Computed values

ZnAlAsS (R3m, #160), ε_biax = -3.6% in the (0001) plane, all other strains zero by SCAN -> calculated band gap 1.86 eV
Sc3GaO6 (P-3m1, #164) by DFT-HSE06 -> calculated band gap 4.04 eV
Cu2HgSiSe4 (I-42m, #121), biaxially strained by -1.5% in the (001) plane by DFT (LDA) -> calculated band gap 0.00 eV
Nb2Ru3 (I4/mmm, #139) by DFT-PBEsol -> calculated band gap 0.00 eV [experiment: Nb2Ru3 (phase not stated): band gap 0 eV (a metal, no gap)]
Rb2AgBi (Cmcm, #63) by DFT-HSE06 -> calculated band gap 1.14 eV
Li2LuO6I (R-3), at 8 GPa by revTPSS -> calculated band gap 3.47 eV
Sc2Rh4Cu2B (I4/mmm) by DFT-r2SCAN -> calculated band gap 0.00 eV
Ba6Se3TeS2 (C2/m, #12), ε_biax = -3% in the (001) plane, all other strains zero by B3LYP -> calculated band gap 2.92 eV
IrSiSe (P21/c) by B1WC -> calculated band gap 1.81 eV
Zn3Ag (P-6m2, #187), at the lattice parameters of Au3Ag by HISS -> calculated band gap 0.00 eV [experiment: unstrained Ag0.25Zn0.75 (alloy, P63/mmc): band gap 0 eV (a metal, no gap)]
Tl2KGaF6 (Fm-3m, #225) by DFT-HSE06 -> calculated band gap 5.95 eV
MgCdRh2Ge (Cm) by HSE12s -> calculated band gap 0.00 eV
H3F2 (P1), at 3 GPa by HSE06+D3(BJ) -> calculated band gap 10.68 eV
Nb5Ga (P2/m), +1.5% uniaxial strain along [100] by DFT-HSE06 -> calculated band gap 0.00 eV
Al4GaP3Se3 (Pmm2) by evGW0@r2SCAN (remark: doubtful: the k-points may have missed a band edge, or a crossing of bands) -> calculated band gap 2.19 eV
Mo2B (P-31m) by PBEsol+DMFT -> calculated band gap 0.00 eV [experiment: Mo2B (I4/mcm): band gap 0 eV (a metal, no gap)]
Hf4NiAl (I422, #97) by DFT-HSE06 -> calculated band gap 0.00 eV
ordered Mg0.5Zn0.5S0.25Te0.75 (Pmm2, #25), uniaxial [100] strain of +3% by DFT-HSE06 -> calculated band gap 2.13 eV
MoTe2 (P-6m2), +1% biaxial strain in the (0001) plane by DFT-HSE06 -> calculated band gap 1.44 eV [experiment: unstrained MoTe2 (2H, P63/mmc): band gap 0.88 eV (300 K, infrared measurement at ambient conditions)]
CaY2SnO6 (R3) by DFT-HSE06 -> calculated band gap 5.33 eV
BaZnOTe (P6_3mc, #186) by DD-RSH-CAM -> calculated band gap 3.39 eV
BeCN2 (I-4m2, #119), biaxially strained by +4.5% in the (001) plane by DFT-r2SCAN -> calculated band gap 4.37 eV
ordered Mg0.5Zn0.5Se0.5S0.5 (P1, #1), ε_biax = +2.4% in the (001) plane, all other strains zero by GLLB-SC -> calculated band gap 3.32 eV
HfSeH2 (Pmn2_1, #31) by DFT-HSE06 -> calculated band gap 0.63 eV